Compound & Space group & System & Theory & Remark & Result & measured \\
\hline
Mo3WS8 & P-6m2 & - & PET-MAD-S 1.6 (machine-learned potential) & doubtful: it includes the strain energy of another functional's geometry & ΔE$_{f}$ -0.98 eV/atom & - \\
ordered YSc$_{0.5}$In$_{0.5}$N$_{2}$ & R3m, rhombohedral & - & PET-MAD-S 1.6+D3(BJ) (machine-learned potential) & - & atomic volume 13.1 Å^3/atom & - \\
Cs2GeF6 & Fm-3m & - & PET-MAD-S 1.6+D3(BJ) (machine-learned potential) & - & ΔE$_{f}$ -3.06 eV/atom & - \\
VGe$_{3}$ & Pm$\bar{3}$n, cubic & ε_[111] = +2.4%, uniaxial & SCAN & doubtful & total energy per atom referenced to zero strain 0.438 meV/atom; axial stress under uniaxial loading (tensile positive) 0.770 GPa & - \\
Na$_{2}$MoO$_{4}$ & Fd$\bar{3}$m, cubic & ε_[001] = +1%, uniaxial & PBEsol & - & total energy per atom referenced to zero strain 0.285 meV/atom; axial stress under uniaxial loading (tensile positive) 0.817 GPa & - \\
chlorargyrite (AgCl) & - & - & revPBE+D3(BJ) & - & harmonic mean of the directional hole effective masses 0.687 m₀ & - \\
low-cristobalite GaPO$_{4}$ & - & ε_[010] = -0.8%, uniaxial & SevenNet-0 (machine-learned potential) & - & total energy per atom referenced to zero strain 0.109 meV/atom; axial stress under uniaxial loading (tensile positive) -0.296 GPa & - \\
AuCuSn8 & C222 & -2% uniaxial strain along [100] & PBE & - & calculated E$_{g}$ 0.00 eV & - \\
TiSSe & - & two-dimensional (2D) nanosheet, +1.2% in-plane uniaxial strain perpendicular to the shortest lattice vector & LDA+SOC & doubtful & density of states within about 0.2 eV of the Fermi energy 0.212 states/eV per atom & - \\
Cd$_{3}$Al$_{2}$SnO$_{8}$ & Cm, monoclinic & - & AM05 & doubtful: it includes the strain energy of another functional's geometry & ΔE$_{f}$ -1.79 eV/atom & - \\
B2 RuAl & - & ε$_{biax}$ = +3% in the (001) plane, all other strains zero & PBE & without LO-TO splitting & highest phonon wavenumber at q = 0 (without LO–TO splitting) 276 1/cm & - \\
Mg4TiSnO8 & F-43m & +1.5% shear strain between [110] and [001] & r²SCAN & - & mean NN distance 1.945 Å; min. Mg–1NN distance 2.044 Å; longest center-to-vertex distance in the Mg coordination polyhedron 2.112 Å & - \\
InB3N2As2 & R3m & on the lattice of GaB3N2As2 & LAK & doubtful & density of states within about 0.2 eV of the Fermi energy 0.078 states/eV per atom & - \\
ordered In$_{0.5}$Al$_{0.5}$ & R$\bar{3}$m, rhombohedral & under 4 GPa & PBEsol & - & atomic volume 19.8 Å^3/atom & - \\
NiFe & C2/m & +1.5% uniaxial strain along [010] & PBE & - & longest center-to-vertex distance in the Fe coordination polyhedron 2.562 Å; ⟨ε$_{⊥}$⟩ -0.425 % & - \\
Mo$_{2}$PtNi & Pmmm, orthorhombic & - & PBEsol & - & ΔE$_{f}$ -0.16 eV/atom & - \\
MnTiAsBi & P3m1, trigonal & - & MACE-MPA-0 (machine-learned potential) & - & elastic constant C$_{44}$ 68.78 GPa; ν$_{H}$ 0.245; longitudinal wave speed c$_{L}$ in a polycrystal 3.938 km s⁻¹; transverse elastic wave velocity in the polycrystal 2.289 km s⁻¹; elastic Debye temperature θ$_{D}$ 278.2 K & - \\
ZrS$_{2}$ & - & two-dimensional (2D) nanosheet & PBE0@PBE & - & conduction band minimum below the vacuum level 4.50 eV & - \\
fct CoPt & - & - & revPBE & - & net magnetization 1.12 μ_B/atom & net moment 1.2 μB/atom \\
In$_{2}$SbBi & P4mm, tetragonal & ε$_{biax}$ = -1.2% in the (110) plane & PBE+D3(BJ) & - & strain along the (110) plane normal 1.097 % & - \\
BeZnS2 & P3m1 & - & optB88-vdW & doubtful; without LO-TO splitting & highest phonon wavenumber at q = 0 (without LO–TO splitting) 628 1/cm & - \\
Fe5Co2Ni3 & P4/mmm & +3.38% shear strain between [001] and [110] & MACE-MPA-0 (machine-learned potential) & - & total energy per atom referenced to zero strain 4.132 meV/atom; τ 3.419 GPa & - \\
ordered LiTa$_{0.5}$Nb$_{0.5}$O$_{3}$ & R$\bar{3}$, rhombohedral & under 3 GPa & PBEsol & - & electron effective mass m* 0.61 m₀ & - \\
ordered PbS$_{0.25}$Se$_{0.375}$Te$_{0.375}$ & Pmm2, orthorhombic & - & LDA & without LO-TO splitting & highest phonon wavenumber at q = 0 (without LO–TO splitting) 198 1/cm & - \\
TiS & Cmcm & - & revPBE & doubtful: it includes the strain energy of another functional's geometry & ΔE$_{f}$ -1.33 eV/atom & TiS (NiAs type, P63/mmc): formation enthalpy -271.96 kJ/mol (298 K) \\
In$_{3}$BN$_{4}$ & P3m1, trigonal & - & LAK & - & harmonic mean of the directional hole effective masses 0.208 m₀ & - \\
Pb2SiN2Cl2 & C2/m & at 2 GPa & PBEsol & doubtful: it relaxed to a cell whose proportions differ from the given one's by over 8% & calculated E$_{g}$ 2.19 eV & - \\
TaSbO$_{5}$ & I4mm, tetragonal & under 9 GPa & PBEsol & - & atomic volume 17.3 Å^3/atom & - \\
CaF$_{2}$ & Fm$\bar{3}$m, cubic & ε$_{biax}$ = +2.4% in the (001) plane, all other strains zero & PBEsol & - & minimum optical phonon frequency ω$_{min}$ at the Γ point (imaginary modes negative) 217.5 1/cm; mean electronic dielectric constant ε$_{∞}$ 2.285 & unstrained CaF2 (fluorite, Fm-3m): electronic permittivity 2.06 (at optical frequencies) \\
NbN & I4$_{1}$md, tetragonal & - & MACE-MPA-0 (machine-learned potential) & - & atomic volume 11.0 Å^3/atom & NbN (Fm-3m): volume 10.57 Å³/atom (diffraction) \\
ordered Cs$_{0.5}$K$_{0.5}$YCdN$_{2}$ & I$\bar{4}$2m, tetragonal & ε$_{biax}$ = +0.8% in the (001) plane & PET-MAD-S 1.6 (machine-learned potential) & - & total energy per atom referenced to zero strain 1.280 meV/atom; avg. in-plane stress (+ = tension) 1.078 GPa & - \\
BiSbSeTe2 & - & sheet, -1.5% biaxial strain in its plane & PBEsol & - & electron effective mass m* 0.09 m₀ & - \\